Computed values

rock-salt HfB (space group Fm-3m) by PET-OMAD-S (machine-learned potential) -> shear modulus (VRH average) 107.4 GPa, Young's modulus E in the Hill approximation 268.2 GPa, elastic stiffness coefficient c11 412.6 GPa, elastic stiffness coefficient c12 60.34 GPa, elastic stiffness coefficient c44 76.27 GPa, ν_VRH 0.248
alpha-germanium monotelluride by DFT-PBEsol -> shear modulus (VRH average) 33.41 GPa, Young's modulus E in the Hill approximation 79.96 GPa, elastic stiffness coefficient c11 106.6 GPa, elastic stiffness coefficient c12 18.14 GPa, elastic stiffness coefficient c13 25.62 GPa; vs experiment: shear modulus = 20 GPa (resonant ultrasound spectroscopy at room temperature), Young's modulus = 50.9 GPa (resonant ultrasound spectroscopy at room temperature)
hcp Mg (space group P63/mmc) by PET-OMAD-S (machine-learned potential) -> shear modulus (VRH average) 19.65 GPa, Young's modulus E in the Hill approximation 49.77 GPa, elastic stiffness coefficient c11 62.87 GPa, elastic stiffness coefficient c12 25.17 GPa, elastic stiffness coefficient c13 18.93 GPa, elastic stiffness coefficient c33 67.71 GPa; vs experiment: shear modulus = 17 GPa (approximate engineering value), Young's modulus = 44.3 GPa (polycrystal, 293 K), C11 = 59.5 GPa (hexagonal, single crystal, 298 K), C12 = 24.9 GPa (single crystal), C13 = 21.57 GPa (hcp, single crystal, 298 K, adiabatic), C33 = 61.6 GPa (hcp, single crystal, 300 K)
wurtzite mercuric sulfide by DFT-PBEsol -> shear modulus (VRH average) 15.68 GPa, Young's modulus E in the Hill approximation 43.25 GPa, elastic stiffness coefficient c11 82.42 GPa, elastic stiffness coefficient c12 52.67 GPa, elastic stiffness coefficient c13 43.63 GPa, elastic stiffness coefficient c33 92.52 GPa
chalcopyrite ZnSnAs2 (space group I-42d) by DFT-PBEsol -> shear modulus (VRH average) 31.97 GPa, Young's modulus E in the Hill approximation 81.66 GPa, elastic stiffness coefficient c11 88.60 GPa, elastic stiffness coefficient c12 47.44 GPa, elastic stiffness coefficient c13 46.77 GPa, elastic stiffness coefficient c33 90.79 GPa; vs experiment: Young's modulus = 98 GPa
rock-salt lithium bromide, under 10 GPa by DFT-PBEsol -> shear modulus (VRH average) 38.17 GPa, Young's modulus E in the Hill approximation 96.61 GPa, elastic stiffness coefficient c11 138.0 GPa, elastic stiffness coefficient c12 33.95 GPa, elastic stiffness coefficient c44 30.97 GPa; vs experiment: LiBr (NaCl structure, Fm-3m) at ambient pressure: shear modulus = 15.02 GPa (polycrystal, 298 K, Voigt-Reuss-Hill average of single-crystal constants, from single-crystal elastic constants), Young's modulus = 37.67 GPa (polycrystal, 298 K, Voigt-Reuss-Hill average of single-crystal constants, from single-crystal elastic constants), C11 = 39.37 GPa (single crystal, 298 K, adiabatic, ultrasonic); LiBr (NaCl type, Fm-3m) at ambient pressure: C44 = 18.85 GPa (single crystal, 300 K, adiabatic); LiBr (rock salt, Fm-3m) at ambient pressure: C12 = 18.8 GPa (single crystal)
B2 cobalt aluminide (space group Pm-3m) by MACE-MPA-0 (machine-learned potential) -> shear modulus (VRH average) 116.0 GPa, Young's modulus E in the Hill approximation 289.1 GPa, elastic stiffness coefficient c11 307.1 GPa, elastic stiffness coefficient c12 130.8 GPa, elastic stiffness coefficient c44 139.5 GPa, ν_VRH 0.246; vs experiment: Young's modulus = 294 GPa (B2)
delafossite CuInO2 (space group R-3m) by PET-OMAD-S (machine-learned potential) -> shear modulus (VRH average) 32.90 GPa, Young's modulus E in the Hill approximation 91.14 GPa, elastic stiffness coefficient c11 176.1 GPa, elastic stiffness coefficient c12 80.08 GPa, elastic stiffness coefficient c13 101.5 GPa, elastic stiffness coefficient c33 332.3 GPa